At the SOGGA level, the (010) facet of CdS2Se2Zn3 (Cm) (4.0 Å thick layer) (remark: doubtful: it includes the strain energy of another functional's geometry) shows a specific surface energy of 0.34 J/m2.
According to LAK, BN (P-6m2) has a theoretical electronic band gap of 5.07 eV. As measured, it has an optical gap of 6.04 eV (deep-UV cryogenic micro-photoluminescence of the exciton).